DFT results

According to hybrid DFT (HSE06), the (001) surface of Sr4Au2N (I4/mmm) (15.7 Å film) has a theoretical band gap of 0.00 eV.
According to DFT (LDA), TiAgLiK2S4 (P1) (remark: doubtful: the gap is so narrow that the bands may be crossed or inverted) has a theoretical band gap of 0.02 eV.
At the TASK level, K2NaNbSe4 (I-42m) shows a theoretical band gap of 2.44 eV.
According to hybrid DFT (HSE06), a (0001) film of Ta5Mo2 (about 13 Å thick ({111} on the underlying cubic axes), with Nb for the outermost Ta) has a theoretical band gap of 0.00 eV.
At the hybrid DFT (HSE06) level, PtMgO3 (R3c) shows a theoretical band gap of 2.80 eV.
According to SCAN, SrCoO6At (P312) has a theoretical band gap of 1.28 eV.
When bulk AgBr (Fm-3m) is measured, the band gap is 2.5 eV (powder, UV-vis diffuse reflectance). At the GLLB-SC level, a (0 0 1) slab of bromargyrite (AgBr) (14.2 Å film) shows a theoretical band gap of 2.04 eV.
At the DFT (PBEsol) level, a (1 0 0) slab of Bi4Sn2In5 (P2/m) (8.3 Å film) shows a theoretical band gap of 0.00 eV.
According to r²SCAN+rVV10, AlScGe (Cmcm) has a theoretical band gap of 0.00 eV.
According to DFT (PBEsol), a (0 1 0) slab of Sn6Mg5Ca (C2/m) (21.5 Å film) has a theoretical band gap of 0.00 eV.
According to hybrid DFT (HSE06), Pb6S5Te (C2/m) has a theoretical band gap of 0.88 eV.
According to hybrid DFT (HSE06), the (100) surface of GdPd2Si (Pnma) (11.0 Å film) has a theoretical band gap of 0.00 eV.
At the HSE06+D3(BJ) level, a 2D sheet of MoTaSe3Te (Cm) (1 layer) shows a theoretical band gap of 0.52 eV.
According to hybrid DFT (HSE06), a film with its surfaces parallel to the (001) planes of RhIr2 (about 11 Å thick, with Co for the outermost Rh) has a theoretical band gap of 0.00 eV.
At the HISS+SOC level, a (1 0 0) slab of Nb2HfSi2 (P4/mbm) (6.8 Å film) shows a theoretical band gap of 0.00 eV.
According to vdW-DF3-opt2, a (0 1 0) slab of Pd2PtLa2 (Immm) (13.3 Å film) has a theoretical band gap of 0.00 eV.
At the HSE06+D3 level, TiZrHf2Se8 (P2/m) shows a theoretical band gap of 0.73 eV.
At the v2-sregTM level, a film with its surfaces parallel to the (110) planes of InPt2Sc (about 7 Å thick) shows a theoretical band gap of 0.00 eV.
According to hybrid DFT (HSE06), a (1 0 0) slab of TiSc4N4 (I4/m) (10.4 Å film) has a theoretical band gap of 0.00 eV.
At the hybrid DFT (HSE06) level, CdTlF2Br (P4mm) shows a theoretical band gap of 3.78 eV.
In the lab, bulk LiO (P63/mmc) shows an optical gap of 3.0 eV (powder, 295 K, UV/Vis diffuse reflectance). According to hybrid DFT (HSE06), a (11-20) slab of LiO (P-6m2) (9.3 Å film) has a theoretical band gap of 3.84 eV.
According to MS1, the (100) surface of InAu3Sn (Pmmn) (5.5 Å film) has a theoretical band gap of 0.00 eV.
At the hybrid DFT (HSE06) level, a (1 0 0) slab of Co5V2Ta (I4/mmm) (3.6 Å film) shows a theoretical band gap of 0.00 eV.
At the hybrid DFT (HSE06) level, a (0 1 0) slab of ZnCa2O3 (Immm) (14.0 Å film) shows a theoretical band gap of 3.83 eV.